DFT (PBEsol) run on CoPd in P-6m2, (11-20) surface, 5.3 Å film finished: WF = 4.7 eV
PBE+D3(BJ) run on Ga2PSb in Pmn21, (100) surface, 6.2 Å film finished: VBM depth below vacuum = 5.2 eV
DFT (PBE) run on Hf3ZrS8 in P-3m1, Ta_Hf center (site 1 of 2), 1/9 substitution (remark: doubtful: the moment doesn't fit the electron count, so bands are partly filled on this k-mesh) finished: calculated largest eigenvalue gap in the neighborhood of the Fermi level = 0.627 eV, calculated HOMO-LUMO gap = 0.000 eV
DFT-LDA run on SnGe4 in C2/m finished: DOS within ~0.4 eV of EF = 0.061 states/eV per atom
HSE06@PBE run on GeSiC2 in R3m finished: calculated largest eigenvalue gap in the neighborhood of the Fermi level = 2.278 eV, calculated HOMO-LUMO gap = 2.278 eV
DFT (PBEsol) run on BaCaZr2O6 in I-42m finished: formation energy from the elements = -3.4 eV per atom
DFT (r2SCAN) run on GeSi3 in P3m1, neutral Vac_Ge center (site 4 of 4), Si-rich limit, 48-atom supercell finished: E_form = 3.9 eV
PET-MAD-S 1.6 (machine-learned potential) run on PbCd2S3 in Imm2 finished: atomic volume = 28 A^3/atom
PBEsol+D3 run on CdCl2 (cadmium chloride) in R-3m, two-dimensional (2D) nanosheet, 2 monolayers finished: calculated band gap Eg = 3.7 eV [measured: bulk CdCl2 (R-3m): band gap = 6.4 eV (single crystal, near-normal-incidence reflectance)]
HSE06@PBE run on Cd2ZnSSe2 in I-4m2, (100)-oriented surface, slab thickness = 10.5 Å finished: EA = 4.0 eV
SCAN run on BaAlSi in P-6m2 finished: DOS within ~0.2 eV of EF = 0.474 states/eV per atom, mean magnitude of the group velocity on the Fermi surface = 4.892 10⁵ m/s
PW91 run on AgAl in R-3m (remark: doubtful) finished: mean magnitude of the group velocity on the Fermi surface = 8.625 10⁵ m/s
DFT-LDA run on WC-type NbN in P-6m2, (11-20) surface, 14.6 Å film finished: WF = 4.3 eV [measured: NbN (phase not stated): work function = 3.92 eV]
optB88-vdW run on D022 niobium trialuminide in I4/mmm, (100)-oriented surface, slab thickness = 3.8 Å finished: WF = 4.3 eV
r²SCAN+rVV10 run on HfZr2CN2 in Immm, (001)-oriented surface, slab thickness = 9.8 Å finished: DOS within ~0.2 eV of EF = 0.378 states/eV per atom
DFT (r2SCAN) run on InAu7O4 in C2/m, neutral O_i center, relative to the pure elements, supercell of 36 atoms finished: E_form = -1.6 eV
MACE-MPA-0 (machine-learned potential) run on Sn3SiO8 in R-3, neutral H interstitial, 24-atom cell, from the pure elements finished: E_form = 0.0 eV
PBE+D3(BJ)+SOC run on Al4In4Te2Se3S3 in P3m1 finished: formation energy from the elements = -0.5 eV per atom
rev-vdW-DF2 run on MnP2GeSe6 in C2, two-dimensional (2D) nanosheet, 1-layer-thick film finished: largest atomic spin magnetic moment = 4.174 μ_B
PBE+D3(BJ) run on W2Mo2S7Se in P3m1, Sb substituting for S (site 2 of 7), 1 in 28 (remark: doubtful: the moment doesn't fit the electron count, so bands are partly filled on this k-mesh) finished: net magnetic moment of the simulation cell (spin only) = 0.855 μ_B, largest atomic spin magnetic moment = 0.095 μ_B
MACE-MPA-0 (machine-learned potential) run on Mn2CoNi in P4/mmm finished: formation energy from the elements = -0.1 eV per atom
DFT (PBEsol) run on InGaAlP3 in P3m1, (11-20)-oriented surface, slab thickness = 4.0 Å finished: average nearest-neighbour interatomic distance = 2.329 angstrom, separation of the film's two opposite outermost atomic planes = 2.685 angstrom, shortest interatomic distance d_min = 2.284 angstrom
hybrid DFT (HSE06) run on Al2PAs in P3m1, (11-20)-oriented surface, slab thickness = 7.9 Å finished: calculated min. direct gap = 2.453 eV
DFT (PBEsol) run on LiGaO2 (lithium gallate) in P41212, (001)-oriented surface, slab thickness = 6.4 Å finished: EA = 3.7 eV
DFT (r2SCAN) run on Zr2InC MAX phase in P63/mmc, neutral In vacancy, 32-atom cell, from the pure elements finished: E_form = 2.8 eV
hybrid DFT (HSE06) run on Lu2YN3 in Immm, (010)-oriented surface, slab thickness = 7.2 Å finished: calculated min. direct gap = 1.235 eV
rVV10 run on orthorhombic GeS in Pnma, sheet, 5 layers finished: VBM depth below vacuum = 5.1 eV [measured: GeS (orthorhombic (GeS-type, Pnma)): ionisation energy = 5.7 eV (photoemission)]
HSE06@PBE run on Rb2S, (111) film, about 9 Å thick, with K for the outermost Rb finished: calculated min. direct gap = 2.926 eV
DFT (PBEsol) run on IrCoNiSi6 in Imm2, neutral Co_i center, simulation box of 36 atoms finished: DOS within ~0.4 eV of EF = 0.246 states/eV per atom
DFT (PBEsol) run on BaSi2 (barium disilicide), (11-20) surface slab, roughly 10 angstroms thick finished: WF = 3.1 eV
DFT (r2SCAN) run on FeCo2NiB2 in Cm finished: DOS within ~0.4 eV of EF = 0.676 states/eV per atom, spin polarisation of the electronic states near the Fermi level = -61.99 %, largest atomic spin magnetic moment = 2.468 μ_B
DFT (PBEsol) run on Sn2Ge2Te3Se, two-dimensional (2D) nanosheet finished: average nearest-neighbour interatomic distance = 2.708 angstrom, z_max − z_min of the atomic positions = 3.073 angstrom, lattice parameter a = 8.647 angstrom, cell parameter along the b axis = 8.796 angstrom, average distance from Se to its 3 nearest neighbors = 2.634 angstrom, average distance from Te to its 3 nearest neighbors = 2.950 angstrom